WC predicts that NiAuIn (Imma, #74) (+3% uniaxial strain along [010]) has a D(E) averaged from about 0.2 eV below to about 0.2 eV above E$_F$ of 0.430 states/eV per atom. r2SCAN predicts that L12 CrPt$_3$ (+2.25% biaxial strain in the (110) plane) has a D(E) averaged from about 0.2 eV below to about 0.2 eV above E$_F$ of 1.277 states/eV per atom, an average v$_F$ of 3.067 10⁵ m/s, a spin polarization ratio near the Fermi energy of 49.17 %, a largest on-site spin moment of 3.239 μ_B, an elastic strain energy of 17.71 meV per atom and a ⟨σ$_∥$⟩ (tension positive) of 8.441 GPa. In the lab, unstrained CrPt3 (Pm-3m) shows an ordered moment of 2.88 μB (for Cr, polarized neutron diffraction). TPSS gives KCu4P3 (R-3m) a D(E) averaged from about 0.2 eV below to about 0.2 eV above E$_F$ of 0.452 states/eV per atom. optB88-vdW predicts that LaAuAl$_3$ (I4mm, #107) has a D(E) averaged from about 0.2 eV below to about 0.2 eV above E$_F$ of 0.270 states/eV per atom. r2SCAN gives BaNiSn3 (I4mm) (+2% biaxial strain in the (001) plane, other dimensions held) a D(E) averaged from about 0.2 eV below to about 0.2 eV above E$_F$ of 0.393 states/eV per atom, an elastic strain energy of 9.187 meV per atom and a ⟨σ$_∥$⟩ (tension positive) of 2.649 GPa. PBEsol predicts that YB$_2$C$_2$ (P4/mbm, #127) has a D(E) averaged from about 0.2 eV below to about 0.2 eV above E$_F$ of 0.176 states/eV per atom. LDA predicts that Ti$_2$InN (R3m, #160) has a D(E) averaged from about 0.2 eV below to about 0.2 eV above E$_F$ of 0.594 states/eV per atom and an average v$_F$ of 2.515 10⁵ m/s. r2SCAN predicts that ScNbRuFe (F$\bar{4}$3m, #216) has a D(E) averaged from about 0.2 eV below to about 0.2 eV above E$_F$ of 0.186 states/eV per atom and an average v$_F$ of 4.240 10⁵ m/s. PBEsol+SOC predicts that YGeBi (Cmcm) has a D(E) averaged from about 0.2 eV below to about 0.2 eV above E$_F$ of 0.360 states/eV per atom. PBEsol predicts that PtPdAgAl (P4mm, #99) has a D(E) averaged from about 0.2 eV below to about 0.2 eV above E$_F$ of 0.256 states/eV per atom, an average v$_F$ of 9.745 10⁵ m/s, an arithmetic mean of the Voigt and Reuss shear moduli of 62.74 GPa, a VRH Young's modulus of 167.9 GPa, an elastic tensor component C$_{11}$ of 271.2 GPa and an elastic tensor component C$_{12}$ of 110.2 GPa. SCAN predicts that LaNi2P2 (I4/mmm) (at 5 GPa) has a D(E) averaged from about 0.2 eV below to about 0.2 eV above E$_F$ of 0.347 states/eV per atom. LDA gives Zr$_4$Ru (I4/m, #87) a D(E) averaged from about 0.2 eV below to about 0.2 eV above E$_F$ of 1.148 states/eV per atom. HISS predicts that La$_2$IrGaSb (P4/mmm, #123) (on the lattice of La2CoGaSb) has a D(E) averaged from about 0.2 eV below to about 0.2 eV above E$_F$ of 0.382 states/eV per atom. r2SCAN predicts that MoPd$_5$ (Cmmm, #65) has a D(E) averaged from about 0.2 eV below to about 0.2 eV above E$_F$ of 0.802 states/eV per atom, an arithmetic mean of the Voigt and Reuss shear moduli of 82.08 GPa, a VRH Young's modulus of 217.1 GPa, a Poisson's ratio (Voigt–Reuss–Hill average) of 0.323, a longitudinal sound velocity v$_l$ (polycrystalline) of 5.183 km/s and an isotropic aggregate V$_S$ of 2.652 km/s. HSE06 predicts that Zr$_2$AgAuZn$_2$ (P$\bar{6}$m2, #187) (at 7.5 GPa) has a D(E) averaged from about 0.2 eV below to about 0.2 eV above E$_F$ of 0.498 states/eV per atom. HSE06 predicts that TiZrC2 (R-3m) has a D(E) averaged from about 0.2 eV below to about 0.2 eV above E$_F$ of 0.105 states/eV per atom. optB86b-vdW predicts that LiSi$_2$Sb$_3$ (Imm2, #44) has a D(E) averaged from about 0.2 eV below to about 0.2 eV above E$_F$ of 0.145 states/eV per atom. r2SCAN+SOC gives Ba2Cd3AuGe4 (C222) a D(E) averaged from about 0.2 eV below to about 0.2 eV above E$_F$ of 0.192 states/eV per atom. HSE06 gives Si3C (R3m) (at 10 GPa) (remark: doubtful: the result may owe much to the strain of another method's geometry) a D(E) averaged from about 0.2 eV below to about 0.2 eV above E$_F$ of 0.178 states/eV per atom and an average v$_F$ of 9.149 10⁵ m/s. r2SCAN gives Ba$_2$TiTaO$_6$ (P4/mmm, #123) a D(E) averaged from about 0.2 eV below to about 0.2 eV above E$_F$ of 0.232 states/eV per atom, an arithmetic mean of the Voigt and Reuss shear moduli of 111.5 GPa, a VRH Young's modulus of 277.6 GPa, an elastic tensor component C$_{11}$ of 350.2 GPa, an elastic tensor component C$_{12}$ of 106.9 GPa and an elastic tensor component C$_{13}$ of 101.5 GPa. LDA predicts that ZrPd$_2$Zn (P6$_3$/mmc, #194) has a D(E) averaged from about 0.2 eV below to about 0.2 eV above E$_F$ of 0.538 states/eV per atom. PBEsol gives VMo$_2$W$_3$ (P4/mmm, #123) (on the lattice of VNb2W3) a D(E) averaged from about 0.2 eV below to about 0.2 eV above E$_F$ of 0.492 states/eV per atom. r2SCAN-L predicts that SiIn (Cm) (on the lattice of SiSn) (remark: doubtful) has a D(E) averaged from about 0.2 eV below to about 0.2 eV above E$_F$ of 0.396 states/eV per atom. MS0 predicts that SrNi2Si2 (I4/mmm) (-3.6% biaxial strain in the (001) plane) has a D(E) averaged from about 0.2 eV below to about 0.2 eV above E$_F$ of 0.560 states/eV per atom, an elastic strain energy of 22.49 meV per atom and a ⟨σ$_∥$⟩ (tension positive) of -5.968 GPa. LDA gives HgGa$_4$P$_4$Te (R3m, #160) (-2.4% biaxial strain in the (0001) plane) a D(E) averaged from about 0.2 eV below to about 0.2 eV above E$_F$ of 0.141 states/eV per atom, an elastic strain energy of 11.33 meV per atom and a ⟨σ$_∥$⟩ (tension positive) of -3.393 GPa. HSE12s predicts that body-centered cubic Mo has a D(E) averaged from about 0.2 eV below to about 0.2 eV above E$_F$ of 0.449 states/eV per atom and an average v$_F$ of 9.482 10⁵ m/s. SCAN gives Sn2Si2CGe3 (Amm2) (at 4 GPa) a D(E) averaged from about 0.2 eV below to about 0.2 eV above E$_F$ of 0.113 states/eV per atom. HSE06 gives InSnSb2 (Cmmm) a D(E) averaged from about 0.2 eV below to about 0.2 eV above E$_F$ of 0.526 states/eV per atom and an average v$_F$ of 8.177 10⁵ m/s. HSE06 predicts that ZrSn2CuN (P4/mmm) (remark: doubtful) has a D(E) averaged from about 0.2 eV below to about 0.2 eV above E$_F$ of 0.353 states/eV per atom. rSCAN predicts that CdRhPdZn (F$\bar{4}$3m, #216) (on the lattice of MgRhPdZn) has a D(E) averaged from about 0.2 eV below to about 0.2 eV above E$_F$ of 0.195 states/eV per atom and an average v$_F$ of 8.869 10⁵ m/s. LDA (VWN) predicts that ZrIr2In (Pmmm) has a D(E) averaged from about 0.2 eV below to about 0.2 eV above E$_F$ of 0.296 states/eV per atom and an average v$_F$ of 6.481 10⁵ m/s. LDA gives Si$_2$CGe (P3m1, #156) a D(E) averaged from about 0.2 eV below to about 0.2 eV above E$_F$ of 0.229 states/eV per atom and an average v$_F$ of 5.429 10⁵ m/s.